Calculated properties

LAK run on Zn2PtAg (P4/mmm, No. 123) (remark: doubtful: it includes the strain energy of another functional's geometry) finished: formation energy from the elements = -0.26 eV/atom
r2SCAN run on ScC3O6H3 (R3m, No. 160) (remark: without LO-TO splitting) finished: highest phonon wavenumber at q = 0 (without LO–TO splitting) = 3106 cm^-1
HSE06 run on Li3TaO4 (C2/m, No. 12) finished: calculated direct gap E_g,dir = 4.417 eV; vs observed: Li3TaO4 (alloy, Fm-3m): smallest direct gap = 4.95 eV (diffuse reflectance)
HSE06 run on NbRhCo2 (P4/mmm) finished: elastic constant C13 = 181.2 GPa, elastic constant C33 = 420.2 GPa, elastic constant C44 = 193.3 GPa, Poisson's ratio (Voigt–Reuss–Hill average) = 0.254, longitudinal sound speed in the polycrystalline material = 6.815 km s⁻¹, polycrystalline shear wave velocity = 3.915 km s⁻¹